Calculated properties

Measurements on BN (F-43m) find a band gap of 6.0 eV (cubic). At the GW (G0W0@PBE) level, BN (F-43m) shows a calculated electronic band gap of 6.1 eV.
According to GGA-PBE, tetragonal BiTaO$_4$ (bismuth orthotantalate) (#141) (remark: doubtful: it includes the strain energy of another functional's geometry) has a ΔE (vs. Cmmm phase) of -21.76 meV/atom.
At the PET-OMAD-S (machine-learned potential) level, RbKCl2 (P4/mmm) (-0.8% uniaxial strain along [001]) shows a total energy per atom referenced to zero strain of 0.252 meV/atom and a σ$_{uniaxial}$ (tensile > 0) of -0.364 GPa.
At the GGA-PBE level, gamma-titanium monoaluminide (#123) (at a pressure of 9 GPa) shows a V/N of 15 Å³ per atom.
As measured, unstrained BaZr0.5Sn0.5O3 (alloy, Pm-3m) has a band gap of 4.2 eV (UV-vis diffuse reflectance at room temperature). At the mBJ level, cubic Ba$_2$ZrSnO$_6$ (#225) (in the Ba$_2$TiSnO$_6$ lattice) shows a calculated electronic band gap of 5.8 eV.
According to GGA-PBE, orthorhombic InGaN$_2$ (#31) (under uniaxial strain of +2% in the [010] direction) has a maximum distance from Ga to its first-shell neighbors of 2.026 Å and a mean transverse strain ε$_{trans}$ of -0.573 %.
At the r2SCAN+SOC level, LaIrGe (I41md) (on the lattice of LaAlGe) shows a density of states N(E) averaged over approximately E$_F$ ± 0.2 eV of 0.555 states/eV per atom.
At the r²SCAN level, monoclinic Mg$_3$CuO$_4$ (#8) (remark: doubtful: it includes the strain energy of another functional's geometry) shows a ΔE$_f$ of -2.4 eV per atom.
According to vdW-DF-C09, hexagonal TaNbP$_2$ (#187) (remark: doubtful: it includes the strain energy of another functional's geometry) has a ΔE$_f$ of -1.0 eV per atom.
According to GGA-PBEsol, trigonal HfWB (#156) (in the HfWC lattice) has an elastic stiffness coefficient c$_{13}$ of 155.7 GPa, an elastic stiffness coefficient c$_{33}$ of 431.7 GPa, an elastic stiffness coefficient c$_{44}$ of 38.81 GPa, a Poisson's ratio (Voigt–Reuss–Hill average) of 0.381, a polycrystalline longitudinal sound velocity of 4.667 km/s and a transverse sound velocity v$_t$ of the polycrystalline aggregate of 2.049 km/s.
At the GGA-PBEsol level, trigonal Al$_3$SbAs$_2$ (#156) shows a wavenumber of the lowest-lying optical phonon at the Brillouin zone centre (negative if imaginary) of 50.51 cm^-1.
According to GGA-PBEsol, MgZn2O3 (P3m1) (at 16 GPa) has a wavenumber of the lowest-lying optical phonon at the Brillouin zone centre (negative if imaginary) of 57.99 cm^-1, a direction-averaged optical dielectric constant of 4.130 and a static refractive index n(0) averaged over directions of 2.032.
According to MACE-MPA-0+D3(BJ) (machine-learned potential), SnZrSi2O8 (P3m1) (remark: without LO-TO splitting) has a highest phonon wavenumber at q = 0 (without LO–TO splitting) of 1097 cm^-1.
At the SevenNet-0 (machine-learned potential) level, trigonal PtNiGe$_3$ (#156) shows a wavenumber of the lowest-lying optical phonon at the Brillouin zone centre (negative if imaginary) of 30.97 cm^-1.
At the LDA level, a two-dimensional (2D) nanosheet of Al$_2$SeS shows an average nearest-neighbor distance of 2.366 Å, a thickness excluding van der Waals radii of 4.805 Å, a unit-cell edge length a of 3.608 Å and an average distance from the Al site to its 4 nearest neighbors of 2.416 Å.
At the rVV10 level, trigonal GeBi$_2$Sb$_2$Se$_7$ (#156) (under biaxial strain of +1% in the (0001) plane, other dimensions fixed) shows an average nearest-neighbor distance of 2.909 Å, a shortest center-to-vertex distance in the Sb coordination polyhedron of 2.868 Å and a maximum distance from Sb to its first-shell neighbors of 3.090 Å.
At the LDA level, trigonal BeCl$_2$ (beryllium dichloride) (#164) shows a calculated lowest direct bandgap of 6.076 eV.
According to GGA-PBEsol, LaYAl2O6 (I-42m) has an average electron effective mass of 0.63 mₑ.
As measured, HgS (P3121) has a band gap of 2.1 eV (red form). According to GW (G0W0@PBEsol), alpha-mercuric sulfide has a calculated lowest direct bandgap of 1.712 eV.
Measurements on Fe (Im-3m) find a C12 of 146 GPa (single crystal, derived from measured Young's and shear moduli), a C44 of 116.4 GPa (bcc, single crystal, 298 K), an ordered moment of 2.18 μB (for Fe, net of 3d and 4s parts, neutron diffraction), a Poisson's ratio of 0.29 (α, bcc), a longitudinal speed of sound of 5950 m/s (293 K) and a transverse speed of sound of 3.24 km/s (α, 298 K). According to GGA-PBEsol, alpha-elemental iron has an elastic stiffness coefficient c$_{12}$ of 183.3 GPa, an elastic stiffness coefficient c$_{44}$ of 126.0 GPa, a largest atomic spin magnetic moment of 2.130 μB, a Poisson's ratio (Voigt–Reuss–Hill average) of 0.310, a polycrystalline longitudinal sound velocity of 6.543 km/s and a transverse sound velocity v$_t$ of the polycrystalline aggregate of 3.435 km/s.
According to GGA-PBEsol, rhombohedral ScZnAlO$_4$ (#160) (ε$_{biax}$ = -2% in the (0001) plane) has a total energy per atom referenced to zero strain of 9.286 meV/atom and a mean biaxial stress (tension positive) of -6.842 GPa.
According to PW91, trigonal B$_2$AsSb (#156) (ε$_{biax}$ = -1.6% in the (0001) plane) has a wavenumber of the lowest-lying optical phonon at the Brillouin zone centre (negative if imaginary) of 106.8 cm^-1.
According to MS2, trigonal Hf$_2$TiC$_3$ (#164) has a ΔE$_f$ of -0.9 eV per atom.
According to r2SCAN+rVV10, trigonal Cd$_2$FeClBr$_5$ (#156) (ε$_{biax}$ = -2.25% in the (0001) plane) has a net spin moment of 0.4 μB per atom.